First-principles data

## IrCoGeSi (space group P21, no. 4)
PBE results
length of lattice vector a: 4.705 Å
b-axis lattice constant: 4.649 Å
lattice parameter c: 4.779 Å
ρ: 11.18 g/cm³
average nearest-neighbor distance ⟨d_NN⟩: 2.393 Å
conventional unit cell angle β: 90.87 deg

## ordered Sn0.2Si0.8C (space group Cm, no. 8), neutral interstitial Si (Si_i), relative to the pure elements, supercell of 30 atoms
PBE results
remark: doubtful: it includes the strain energy of another functional's geometry
formation energy: 9.17 eV

## CsBe2BO3F2 (space group R32, no. 155), Ge on the B site (Ge_B), 1 in every 4 substituted
PBE results
ΔE_sub: 4.52 eV

## L12 FeNi3 (space group Pm-3m)
PBEsol results
remark: doubtful: the cell and its end members may not have kept one structure
mixing energy relative to Ni and Fe in the Fm-3m structure: -96.08 meV/atom

## PbBr2 (space group R-3m), sheet, 2 layers
r2SCAN+rVV10 results
ionization potential: 7.26 eV

## MoVS4 (space group Pmma, no. 51)
LDA results
remark: doubtful
DOS within ~0.4 eV of E_F: 0.448 states/eV per atom

## delta-Al3Ni2, (0001) face, 14.6 Å thick film
EAM (force field) results
specific surface energy: 1.36 J/m2

## Nb2CAl (space group R-3m, no. 166)
PBE results
length of lattice vector a: 3.127 Å
lattice parameter c: 21.13 Å

## ordered In0.5Al1.5O3 (space group R3, no. 146), neutral Al-site vacancy (V_Al) (site 2 of 3), relative to the pure elements, supercell of 40 atoms
r2SCAN results
formation energy: 12.96 eV

## full-Heusler Co2FeSi, (110) face, 4.0 Å thick film
LDA results
remark: doubtful: it includes the strain energy of another functional's geometry
specific surface energy: 2.88 J/m2

## IrCoAl4 (space group P4/mmm, no. 123), neutral Ir-site vacancy (V_Ir), 24 atoms per supercell
r2SCAN results
DOS within ~0.4 eV of E_F: 0.389 states/eV per atom

## MoSe2 (molybdenum diselenide), sheet, -1% in-plane biaxial strain
HSE06@PBE results
ionization potential: 5.41 eV

## Heusler LiAg2In
PBEsol results
DOS within ~0.4 eV of E_F: 0.291 states/eV per atom

## Sc2InGaO6 (space group R3, no. 146)
PBEsol results
length of lattice vector a: 5.281 Å
lattice parameter c: 14.14 Å
ρ: 5.406 g/cm³
average nearest-neighbor distance ⟨d_NN⟩: 2.019 Å
mean nearest-neighbour (NN) distance of scandium for a coordination number of 6: 2.117 Å

## WMo3Se4S2Te2 (space group Pm, no. 6)
SevenNet-l3i5+D3(BJ) (machine-learned potential) results
incompressibility: 50 GPa

## MgCd3Zn2O6 (space group P3m1), neutral O vacancy (site 3 of 6), 36-atom cell, from the pure elements
revPBE+D3(BJ) results
remark: doubtful: it includes the strain energy of another functional's geometry
formation energy: 3.57 eV

## BeTe (space group F-43m)
HSE06@PBE results
theoretical electronic band gap: 2.58 eV
measured: band gap 2.7 eV (zincblende)

## AuCuSn2 (space group Imm2, no. 44)
MACE-MPA-0 (machine-learned potential) results
G_VRH: 18.80 GPa
Young's modulus (Voigt–Reuss–Hill average): 51.84 GPa

## Sn3Ge5Si4C4 (space group Cm)
LAK results
remark: doubtful: it includes the strain energy of another functional's geometry
alloy formation enthalpy from the Pmn21 parent compounds Ge2SiC and Sn2SiC: -25.09 meV/atom

## SnGe3Se2Te2 (space group Cm, no. 8), (010) face, 10.3 Å thick film
HSE06@PBE results
theoretical E_g^dir: 0.990 eV

## Al2PSb (space group R3m), (11-20) surface, 6.2 Å film
MACE-MPA-0 (machine-learned potential) results
specific surface energy: 0.53 J/m2

## ordered Ge0.3Si0.7 (space group Cm, no. 8), Al on the Si site (Al_Si) (site 6 of 7), 1 in every 21 substituted
PBE results
length of lattice vector a: 6.836 Å
b-axis lattice constant: 3.950 Å
lattice parameter c: 16.18 Å
mean dopant-site bond length (CN = 4): 2.456 Å
change in average atomic volume: 0.841 %

## SiGe (space group P3m1), (11-20) surface, 4.0 Å film, hydrogen-capped
PBE results
ionization potential: 5.03 eV

## TaNbN (space group P3m1)
PBEsol results
length of lattice vector a: 3.100 Å
lattice parameter c: 4.799 Å
ρ: 11.96 g/cm³
average nearest-neighbor distance ⟨d_NN⟩: 2.152 Å
minimum nearest-neighbour distance: 2.149 Å